Calculated properties

Ru4CuPtAl6 in C2/m, No. 12 by PBEsol => heat of formation -0.7 eV atom⁻¹
LiAlSe2 in P-4m2, No. 115 by r2SCAN+rVV10 => effective mass of electrons 0.22 m_e
CsZnP in P-6m2, No. 187 by PBEsol (remark: without LO-TO splitting) => highest phonon wavenumber at q = 0 (without LO–TO splitting) 317 1/cm
HfZr2Au in P4/mmm by HSE06 => bulk modulus B 115 GPa
LuCo3B2 in P6/mmm, No. 191 by r2SCAN => D_calc 9.948 g/cm3, mean nearest-neighbour distance 2.185 Å, lattice parameter a 4.933 Å, lattice constant c 2.957 Å, mean Lu-site bond distance (CN = 20) 2.876 Å; vs measured: a = 4.959, c = 3.035 Å (diffraction)
Na2HgSiSe4 in I-42m, No. 121 by vdW-DF3-opt2 => calculated energy band gap 0.5 eV
Na2MnSnS4 in I-4, +2% biaxial strain in the (001) plane by HSE06 => strain perpendicular to the (001) plane -4.175 %
Na2HgSiS3Te in Cm, No. 8, same cell size and shape as Ag2HgSiS3Te by HSE06 => mean nearest-neighbour distance 2.330 Å, mean Na-site bond distance (CN = 4) 2.682 Å
ScTaO4 in I41md, No. 109 by SevenNet-0 (machine-learned potential) => G_VRH 81.35 GPa, Young's modulus (Voigt–Reuss–Hill average) 213.2 GPa, elastic stiffness coefficient c11 372.9 GPa, elastic stiffness coefficient c12 32.17 GPa, elastic stiffness coefficient c13 134.0 GPa, elastic stiffness coefficient c33 356.5 GPa
Au2AgIn2Sn in P-4m2, No. 115 by r2SCAN => cell volume per atom 23 Å3/atom
ReSSe in F-43m, No. 216 by LAK => cell volume per atom 20 Å3/atom
Y2PtSi in Amm2 by r2SCAN+rVV10 => average DOS within approximately ±0.2 eV of the Fermi level 0.573 states/eV per atom, mean magnitude of the group velocity on the Fermi surface 3.359 10⁵ m/s
Mg2SeTe in P4/mmm, +2.25% shear strain between [100] and [001] by r2SCAN => lowest zone-centre optic mode frequency (negative when imaginary) 31.11 1/cm
RbCsAu4P2 in I-4m2, No. 119 by evGW0@r2SCAN => calculated minimum vertical band gap 1.350 eV
BaSrAlTaO6 in F-43m by vdW-DF-C09 => Debye temperature Θ_D from the average sound velocity 576.9 K
CdHg4Se5 in I-4 by HSE06 => calculated energy band gap 0.2 eV